Simulation summary

| crystal | space group | method | formation energy [eV atom⁻¹] | measured |
|---|---|---|---|---|
| antifluorite Mg<sub>2</sub>Sn | #225 | vdW-DF3-opt2 | -0.22 | formation enthalpy -75 kJ/mol (experimental value quoted from earlier work) |